Calculations on a sheet of VSSe (-1% biaxial strain in its plane) with PW91 yield a magnetic moment per atom of 0.33 Bohr magnetons per atom.

With DFT (PBEsol), we obtain for SnSiO4 in C2 (+3% uniaxial strain along [001]) (remark: doubtful) a hole conductivity effective mass (directional harmonic mean) of 5.779 m₀.

Calculations on SnHf5N8 (tin hafnium nitride) in R-3m, #166 (-3% (0001) biaxial strain) with MACE-MPA-0 (machine-learned potential) yield a volume of 12.8 Å3/atom.

With DFT-LDA, we obtain for ordered In0.2Ga0.8P0.8Sb0.2 in R3m, #160 (+1% strain along [0001], no Poisson relaxation) an energy difference ΔE with respect to the unstrained lattice of 1.060 meV/atom and a uniaxial normal stress (compression negative) of 1.480 GPa.

With r2SCAN meta-GGA, we obtain for ordered Cd0.5Zn0.5Se0.5Te0.5 in R3m, #160 (+2.4% (10-10) biaxial strain) an energy difference ΔE with respect to the unstrained lattice of 8.172 meV/atom and an average in-plane stress (σ_xx + σ_yy)/2 (tensile > 0) of 1.875 GPa.

With DFT-LDA, we obtain for cubic SrRuO3 in Pm-3m (at 5 GPa) a magnetic moment per atom of 0.08 Bohr magnetons per atom. As measured, SrRuO3 (orthorhombic distorted perovskite (GdFeO3 type), Pnma) at ambient pressure has a saturation moment per atom of 0.28 μB (high-field magnetization).

Calculations on pyrite-type SnO2 in Pa-3 (+2% biaxial strain in the (111) plane) with CHGNet 0.3.0 (machine-learned potential) yield a volume of 11.8 Å3/atom. Measurements on unstrained SnO2 (P42/mnm) find a volume of 11.92 Å³/atom (diffraction).

With WC, we obtain for HgPbSe2 (mercury lead selenide) in P3m1, #156 a CBM effective mass of 0.12 m₀.